Simulation summary

4H-CSi (space group #186) by HSE06 → calculated bandgap energy 3.19 eV; vs experiment: band gap 3.2 eV (4H, scanning tunnelling spectroscopy)
calcite-type BGaO$_3$ by PBE → calculated bandgap energy 3.77 eV
rhombohedral CaO$_2$Zn (space group #166), ordered R$\bar{3}$m structure with 25% unlike-atom pairs by r2SCAN+D3(BJ)-ATM → calculated bandgap energy 2.90 eV
SnSiGe2O8 (space group C2/m), C2/m order with 33% unlike pairs by HSE06@PBE → calculated bandgap energy 3.58 eV
orthorhombic Br$_2$CrGaS$_2$ (space group #25) by HSEsol → calculated bandgap energy 1.49 eV
monoclinic GaInN$_2$ (space group #8) by r2SCAN0 → calculated bandgap energy 2.48 eV; vs experiment: In0.5Ga0.5N (alloy, wurtzite, P63mc): band gap 1.75 eV (film, 295 K, optical absorption)
tetragonal Pb$_5$STe$_4$ (space group #139), pressure: 1.5 GPa by HSEsol → calculated bandgap energy 0.53 eV
orthorhombic Al$_6$Co$_2$RhRu$_3$ (space group #65), -0.8% (001) biaxial strain by BLYP → calculated bandgap energy 0.00 eV
PbSb2O6-type O$_6$Sb$_2$Sr (space group #162), -3% uniaxial deformation along [0001], cell otherwise fixed by HSE06@PBE → calculated bandgap energy 4.73 eV; vs experiment: unstrained O6Sb2Sr (P-31m): band gap 5.0 eV (powder, optical)
rhombohedral Br$_6$PbPt (space group #166) by GLLB-SC → calculated bandgap energy 1.94 eV
NaCl-type IRb, pressure: 4.5 GPa by rSCAN → calculated bandgap energy 4.75 eV; vs experiment: IRb (rocksalt, Fm-3m) at ambient pressure: band gap 6.1 eV
cubic MoNiSe$_6$Sr$_2$ (space group #225) by PBEsol → calculated bandgap energy 0.00 eV